With DFT-r2SCAN, we obtain for S3SeSn2 (space group Imm2, no. 44) (-1.2% uniaxial strain along [100]) a volume of 24.4 Å³ per atom.
With DFT-PBEsol, we obtain for GeHf2O8Zr (space group P2, no. 3) a formation energy of -3.09 eV per atom.
Measurements on AuSb2 (Pa-3) find a volume of 24.60 Å³/atom (diffraction). With DFT (LDA), we obtain for gold antimonide (AuSb2) (space group Pa-3, no. 205) a volume of 24.2 Å³ per atom.
Calculations on copper tantalum oxide (CuTa3O8) (space group Pmmn, no. 59) with DFT-PBEsol yield a density of 7.824 g/cm³, a mean distance to the nearest neighbour of 1.882 Å, a lattice constant a of 3.751 Å, a lattice constant b of 8.590 Å, a lattice constant c of 9.675 Å and a mean distance from the Cu site to its 5 nearest neighbours of 2.242 Å.
With SevenNet-0 (machine-learned potential), we obtain for Si3Sb4 (space group P63) a volume of 32.6 Å³ per atom.
Calculations on gallium aluminum oxide (Ga3AlO6) (space group Cm, no. 8) with DFT-PBEsol yield a formation energy of -2.22 eV per atom.
With DFT-PBE, we obtain for intermetallic MnCuZnAl (space group P4mm, no. 99) a density of states within about 0.2 eV of the Fermi level of 0.431 states/eV per atom, a mean Fermi velocity of 4.637 10⁵ m/s, a spin polarisation near the Fermi level of -19.14 % and a largest spin moment on one atom of 2.560 μB.
With rev-vdW-DF2, we obtain for cadmium lead zinc oxide (CdPb2ZnO4) (space group P4mm, no. 99) (at 3 GPa) a lattice constant a of 4.042 Å, a lattice constant c of 15.42 Å, a density of 8.650 g/cm³, a mean distance to the nearest neighbour of 2.205 Å and a mean distance from the Pb site to its 4 nearest neighbours of 2.343 Å.
With DFT-PBE, we obtain for Cl2LiNaO8 (space group Amm2, no. 38) (remark: doubtful) a lattice constant a of 6.984 Å, a lattice constant c of 6.921 Å and a longest distance from Li to its first shell of neighbours of 2.427 Å.
Calculations on lutetium bismuth aluminum oxide (LuBiAl2O6) (space group P4/mmm, no. 123) with DFT-PBEsol yield a formation energy of -2.68 eV per atom.
Calculations on Bi5Sb3Se12 (space group Pm, no. 6) with DFT-r2SCAN yield a volume of 29.4 Å³ per atom.
When CdSe (P63mc) is measured, the formation enthalpy is -144.8 kJ/mol. With DFT-PBE, we obtain for B1 CdSe a formation energy of -0.48 eV per atom.